MgB2O4 in Pccn, orthorhombic was studied in DFT (r2SCAN), where its mean atomic volume equals 9 A^3/atom. Within DFT (r2SCAN), Ca3SiSe5 in Pnma, orthorhombic is found to have a mean atomic volume of 26 A^3/atom. Within DFT (r2SCAN), LaMnFeCrN4 in P31, trigonal is found to have a mean atomic volume of 13 A^3/atom. BaCoGaN2 in P1 was studied in DFT (r2SCAN), where its mean atomic volume equals 17 A^3/atom. ZrTa3Mn4 in Im-3m was studied in DFT (r2SCAN), where its mean atomic volume equals 14 A^3/atom. Within r2SCAN+rVV10, InSbSe3 in R3m is found to have a mean atomic volume of 29 A^3/atom. orthorhombic InS in Pnnm, orthorhombic was studied in r2SCAN+rVV10, where its mean atomic volume equals 24 A^3/atom. In experiments on it, the volume is 23.29 Å³/atom (diffraction). Within DFT (r2SCAN), Tl4TiO4 in P-1 is found to have a mean atomic volume of 24 A^3/atom. Mg5CBi2 in P-3m1, trigonal was studied in r2SCAN+rVV10, where its mean atomic volume equals 25 A^3/atom. NaV4O8 in P-1, triclinic was studied in r2SCAN+U, where its mean atomic volume equals 11 A^3/atom. Within r2SCAN+rVV10, Ga2Se in P-1, triclinic is found to have a mean atomic volume of 23 A^3/atom. ZrNiCu2 in Cmcm was studied in DFT (r2SCAN), where its mean atomic volume equals 14 A^3/atom. LaPO4 in P213, cubic was studied in DFT (r2SCAN), where its mean atomic volume equals 14 A^3/atom. In experiments on LaPO4 (P21/c), the volume is 12.79 Å³/atom (diffraction). Within r2SCAN+rVV10, LiAgAl2Te4 in I-4, tetragonal is found to have a mean atomic volume of 30 A^3/atom. Zn3BN3 in R3c, rhombohedral was studied in DFT (r2SCAN), where its mean atomic volume equals 11 A^3/atom. TaMoO in Pmn21 was studied in DFT (r2SCAN), where its mean atomic volume equals 14 A^3/atom.